* Au: DFT-PBE mean density of states in a window of roughly ±0.2 eV centred on E_F 0.294 states/eV per atom, Fermi-surface average of v_F 13.23 10⁵ m/s
* SrPbZr2O6 in Pmm2, No. 25: DFT-PBE cell volume per atom 14.7 Å³ per atom
* SiSn in P63mc: DFT-PBEsol cell volume per atom 26.8 Å³ per atom
* ordered ZnSe0.5Te0.5 in P3m1, No. 156, strained +4.5% in shear between [11-20] and [1-100]: DFT-PBE (remark: without LO-TO splitting) highest phonon wavenumber at q = 0 (without LO–TO splitting) 198 cm^-1
* ordered Ga0.5Al0.5N in P3m1, No. 156, under biaxial strain of +1.5% in the (11-20) plane, other dimensions fixed: DFT-r2SCAN directionally averaged hole effective mass (harmonic mean) 0.651 m₀, E_strained − E_unstrained 7.185 meV/atom, ⟨σ_∥⟩ (tension positive) 6.930 GPa
* Sc2PbSi in Pmn2_1, No. 31: PET-OMat-S (machine-learned potential) (remark: without LO-TO splitting) highest phonon wavenumber at q = 0 (without LO–TO splitting) 303 cm^-1
* ordered In0.75Ga0.25Se0.5S0.5 in R3m, No. 160, -1.5% biaxial strain parallel to (0001): DFT (LDA) directionally averaged hole effective mass (harmonic mean) 0.226 m₀
* C15 HfNi2: DFT (LDA) mean density of states in a window of roughly ±0.2 eV centred on E_F 0.670 states/eV per atom
* NbWS2Se2 in P3m1, No. 156, +1% biaxial strain parallel to (0001): PBE+D3(BJ) cell parameter a 3.317 Å, lattice parameter c 12.30 Å, crystal density 7.066 g/cc, average nearest-neighbour interatomic distance 2.484 Å, minimum distance from Nb to its nearest neighbors 2.450 Å, maximum first-shell Nb–neighbour separation r_max 2.588 Å
* TiWO5 in Pm, No. 6, -2% biaxial strain parallel to (001): DFT-PBEsol (remark: doubtful: two programs disagree under PBEsol) E_strained − E_unstrained 13.30 meV/atom
* Ti4C3N in Pm-3m, No. 221: DFT-PBEsol minimum optical phonon frequency ω_min at the Γ point (imaginary modes negative) 295.1 cm^-1
* BaSi2 in P4332: PET-OMat-S (machine-learned potential) bulk modulus B 51 GPa [lab value: BaSi2 (Pnma): bulk modulus = 27.9 GPa]
* L12 Pt3In in Pm-3m, No. 221, -1.6% biaxial strain parallel to (111): DFT (LDA) electronic DOS g(E_F) 0.760 states/eV per atom, Fermi-surface average of v_F 3.978 10⁵ m/s, E_strained − E_unstrained 10.63 meV/atom, ⟨σ_∥⟩ (tension positive) -7.092 GPa
* TlGaSeTe in Ima2, No. 46: WC (remark: doubtful: it includes the strain energy of another functional's geometry) configurational energy (Fmmm ordering taken as zero) 0.324 meV/atom
* CaTiO3 in P4mm, No. 99: DFT-PBE crystal density 3.529 g/cc, average nearest-neighbour interatomic distance 1.959 Å, cell parameter a 3.762 Å, average Ca-site bond length (12 nearest neighbors) 2.808 Å [lab value: CaTiO3 (orthorhombic phase II, Pnma): density = 4.1 g/cm³ (298 K)]
* CaF2-type NiSi2: PET-OMat-S (machine-learned potential) G_VRH 39.22 GPa, Young's modulus (Voigt–Reuss–Hill average) 107.7 GPa, C11 178.3 GPa, C12 122.8 GPa, C44 49.44 GPa, Voigt-Reuss-Hill Poisson ratio ν_VRH 0.373